Simulation summary

Within r2SCAN, V_O^{0} (site 3 of 3) in a sheet of H2Al2SO3 (32-atom host supercell) (remark: doubtful) is found to have an electron affinity χ of 0.55 eV.
Si_Sc in a sheet of ScTeCl (14.3% Si-doped, at an in-plane biaxial strain of +1%) was studied in PBE (remark: doubtful), where its electron affinity χ equals 4.23 eV.
A neutral S vacancy (site 1 of 5) in a sheet of In2Ga4SeS5 (36-atom cell) was studied in HSE06 (remark: doubtful), where its electron affinity χ equals 4.53 eV.
A (11-20) slab of sodium tin phosphide NaSnP (P63mc) (thickness t = 7.7 Å) was studied in r2SCAN, where its electron affinity χ equals 2.51 eV.
A nanosheet of BiSb3Se2Te4 (Cm) (2-layer stack) was studied in r2SCAN+D4 (remark: doubtful), where its electron affinity χ equals 4.28 eV.
Within PBE, the rutile germania (100) surface (thickness t = 6.6 Å) is found to have an electron affinity χ of 6.38 eV.
A (11-20)-oriented film of MgSiAs2 (magnesium silicon arsenide) (≈10-Å-thick layer with the outermost As substituted by Bi, indices in the ordered crystal's lattice basis) was studied in PBEsol, where its electron affinity χ equals 4.20 eV.
Within optB88-vdW, a nanosheet of MoSeTe (P-3m1) (1 layer thick) (remark: doubtful) is found to have an electron affinity χ of 3.06 eV.
the InAl2As2Sb (010) surface (Imm2) (thickness t = 8.5 Å) was studied in HSE06@PBE, where its electron affinity χ equals 3.87 eV.
the GeSiN2O (010) surface (Cc) (thickness t = 8.5 Å) was studied in PBE, where its electron affinity χ equals 4.15 eV.
the Cd3Se2S (100) surface (Imm2) (thickness t = 6.5 Å) was studied in PBE, where its electron affinity χ equals 4.20 eV.
Within r2SCAN, a nanosheet of In2TeS (remark: doubtful) is found to have an electron affinity χ of 4.07 eV.
A (110)-oriented film of CdS (cadmium sulphide) (roughly 10 Å in thickness, outermost S sites occupied by O) was studied in PBEsol, where its electron affinity χ equals 4.72 eV.
A nanosheet of GeS (germanium monosulfide) was studied in revPBE, where its electron affinity χ equals 3.16 eV.
A (11-20) slab of magnesium mercury zinc telluride Mg2HgZnTe4 (R3m) (thickness t = 11.4 Å) was studied in RPBE, where its electron affinity χ equals 3.57 eV.
A nanosheet of 3R-molybdenum ditelluride (2-layer stack) was studied in HSE06@PBE (remark: doubtful), where its electron affinity χ equals 3.41 eV. As measured, MoTe2 (P63/mmc) has an electron affinity of 4.14 eV (film, 5.6 nm, UPS valence edge combined with the Tauc gap).
A (001) slab of YNbO4 (yttrium niobate) (P2/c) (thickness t = 10.5 Å) was studied in PBE0@PBE, where its electron affinity χ equals 2.53 eV.
the Na4SSe (101) surface (P4/mmm) (thickness t = 3.8 Å) was studied in PBE+D3(BJ), where its electron affinity χ equals 1.76 eV.
the rock-salt cesium chloride (001) surface (Fm-3m) (thickness t = 3.4 Å) was studied in HSE06@PBE, where its electron affinity χ equals 1.05 eV.
Within PBE+D3(BJ), a nanosheet of Bi2Te3 (bismuth(III) telluride) (R-3m) (1 layer thick) is found to have an electron affinity χ of 4.29 eV. When Bi2Te3 (R-3m) is measured, the electron affinity is 5.2 eV.
Within PW91, the Ga3P2As (100) surface (I-4m2) (thickness t = 3.9 Å) is found to have an electron affinity χ of 3.43 eV.
A nanosheet of 3R-molybdenum disulphide (5-layer stack) was studied in PBE+D3(BJ) (remark: doubtful), where its electron affinity χ equals 4.54 eV. Experiment gives MoS2 (P63/mmc) an electron affinity of 4 eV.
the chalcopyrite copper gallium selenide (110) surface (thickness t = 4.0 Å) was studied in r2SCAN+D3(BJ), where its electron affinity χ equals 3.61 eV. Measurements on CuGaSe2 (I-42d) find an electron affinity of 4 eV.
Within rev-vdW-DF2, a nanosheet of Sb2Se3 (antimony triselenide) (Pnma) (1 layer thick) is found to have an electron affinity χ of 4.55 eV. Measurements on Sb2Se3 (Pnma) find an electron affinity of 4.15 eV.